Computed values

crystal & space group & case & observed & theory & remark & result \\
\hline
triclinic In2Te3 & P1 & zinc on the indium site (Zn_In) (4-fold site), substituted fraction x = 1/14 & - & HSE06+D3(BJ) & doubtful & substitution energy 0.5 eV \\
tetragonal Cs2IrCl4I2 & I4/mmm & - & - & DFT-PBEsol & doubtful & formation energy -1.2 eV per atom \\
orthorhombic Pt3PdCo2Si6 & Pmm2 & - & - & DFT-r2SCAN & - & formation energy -0.5 eV per atom \\
trigonal Co3PtNi2 & P3m1 & - & - & EAM (force field) & - & elastic constant C44 57.15 GPa; Poisson's ratio (Hill average) 0.344; longitudinal speed of sound in a polycrystal 4.734 km/s; transverse speed of sound in a polycrystal 2.310 km/s; elastic Debye temperature 340.1 K \\
rhombohedral Pb4SnS2Se3 & R3m & chlorine on the selenium site (Cl_Se) (site 3 of 3), substituted fraction x = 1/12 & - & PET-MAD-S 1.6 (machine-learned potential) & - & substitution energy -0.5 eV \\
Sr4As3PF4 & Cm & - & - & DFT-PBEsol & doubtful: it relaxed to a cell whose proportions differ from the given one's by over 8% & formation energy -2.3 eV per atom \\
tetragonal CoNiCu & P4mm & (1 1 0) face, t_film = 3.5 Å & - & optB88-vdW & - & magnetic moment 0.8 μB per atom \\
rhombohedral In7Te10 & R32 & bismuth on the indium site (Bi_In) (site 3 of 3), substituted fraction x = 1/14 & - & DD-r²SCANH & - & calculated widest gap near the Fermi level 1.928 eV; calculated gap between filled and empty levels 1.928 eV \\
monoclinic In3GaAl4As8 & Pm & - & - & MACE-MPA-0 (machine-learned potential) & - & shear modulus (Hill average) 26.26 GPa; Young's modulus (Hill average) 69.26 GPa; highest zone-centre vibration of the computed cell 343.2 cm⁻¹; Poisson's ratio (Hill average) 0.319; Vickers hardness (empirical estimate) 3.965 GPa; longitudinal speed of sound in a polycrystal 4.659 km/s \\
orthorhombic In8PAs6Sb & Fmm2 & neutral vacant indium site (Va_In) (next to 4 As), calculated in a cell of 32 atoms & - & DFT-r2SCAN & - & mean outward shift of the defect site's first shell of neighbours -0.283 Å; largest shift of a host atom 0.287 Å \\
tetragonal TiS2 & I4_1/amd & carbon on the sulfur site (C_S), substituted fraction x = 1/16 & - & PET-OMAD-S+D3(BJ) (machine-learned potential) & - & substitution energy 4.7 eV \\
orthorhombic Y2GeSb & Cmcm & - & - & PET-OMAD-S (machine-learned potential) & - & shear modulus (Hill average) 36.98 GPa; Young's modulus (Hill average) 93.96 GPa; Poisson's ratio (Hill average) 0.270; longitudinal speed of sound in a polycrystal 4.388 km/s; transverse speed of sound in a polycrystal 2.462 km/s; elastic Debye temperature 277.8 K \\
cubic Ba2ZrTiO6 & Fm-3m & vanadium on the titanium site, substituted fraction x = 1/4 & - & BEEF-vdW & - & net spin moment of the cell 0.998 μB; largest spin moment on one atom 0.905 μB \\
monoclinic In3PSb2 & Cm & (0 1 0) face, t_film = 13.4 Å & - & optPBE-vdW & - & electron affinity 4.3 eV \\
tetragonal Hf2Ge & I4/mcm & sodium on the hafnium site (Na_Hf), substituted fraction x = 1/16 & - & DFT-PBEsol & - & density of states within about 0.4 eV of the Fermi level 0.609 states/eV per atom \\
BeZnS2 & - & (11-20)-oriented slab, film thickness ~7 Å, {110}-oriented with respect to the parent cubic axes, Se in place of the outermost S & - & DFT-HSE06 & - & calculated band gap 4.1 eV \\
tetragonal Mg5STe4 & I-4m2 & (1 0 0) face, t_film = 4.5 Å & - & HSEsol & doubtful: the cells may differ in a second way, such as a distortion that only some of them made, so their differences needn't come from the stated change & electron affinity 3.0 eV \\
orthorhombic Rb2RhCo2S4 & Fmmm & (1 1 0) face, t_film = 9.8 Å & - & DFT-r2SCAN & - & mean distance to the nearest neighbour 2.438 Å; distance between the film's outermost nuclei 8.310 Å; shortest distance between two atoms 2.119 Å \\
orthorhombic LaPdGe2 & Cmcm & - & - & DFT-PBEsol & - & bulk modulus 101 GPa \\
Sc2BiSbTe6 & Cm & neutral Te vacancy (site 4 of 6), 30-atom cell & - & DFT (LDA) & - & calculated widest gap near the Fermi level 0.566 eV; calculated gap between filled and empty levels 0.566 eV \\
orthorhombic Sc6NiGa5 & Cmmm & (0 1 0) face, t_film = 13.9 Å & - & DFT-r2SCAN & - & density of states within about 0.2 eV of the Fermi level 0.557 states/eV per atom \\
monoclinic Pb5SnS5Te & Cm & - & - & HSE12s & - & calculated widest gap near the Fermi level 1.402 eV; calculated gap between filled and empty levels 1.402 eV \\
LaHfNO2 & I212121 & - & LaHfNO2 (Pnma): band gap 3.35 eV & optPBE-vdW & - & calculated widest gap near the Fermi level 2.533 eV; calculated gap between filled and empty levels 2.533 eV \\
Zr5NbB5 & C2/m & - & - & HSE03 & - & calculated band gap 0.0 eV \\
CaMg5Sn6 & - & (010)-oriented slab, t_film ≈ 14 Å, surface ∥ parent {110}_tet, Ag replacing the outermost Mg & - & HSE03 & doubtful & density of states within about 0.2 eV of the Fermi level 0.333 states/eV per atom \\
tetragonal FeCoGa2 & P4/mmm & neutral vacant gallium site (Va_Ga), calculated in a cell of 32 atoms & - & DFT-PBEsol & doubtful & net spin moment of the cell 5.648 μB \\
orthorhombic Sc4PBi3 & Cmmm & - & - & DFT-PBEsol & - & calculated band gap 0.0 eV \\
trigonal Cd3Zn3S4Te2 & P3m1 & antimony on the tellurium site (Sb_Te) (site 2 of 2), substituted fraction x = 1/8 & - & DFT-r2SCAN & - & substitution energy 1.5 eV \\
hexagonal MnFe6Ga & P-6m2 & - & - & DFT-HSE06 & - & magnetic moment 2.7 μB per atom \\
tetragonal Sr2Au7Zn & P-4m2 & neutral vacant gold site (Va_Au) (site 2 of 5), calculated in a cell of 30 atoms & - & DFT-r2SCAN & - & mean outward shift of the defect site's first shell of neighbours -0.033 Å; largest shift of a host atom 0.110 Å \\
monoclinic SbSe2 & C2/m & nanosheet, 2 layers thick & - & revTPSS & - & hole mass (harmonic mean over directions) 0.332 m_e \\
monoclinic MgHgS2 & Cm & (0 1 0) face, t_film = 6.2 Å & - & sX-LDA & - & calculated band gap 2.4 eV \\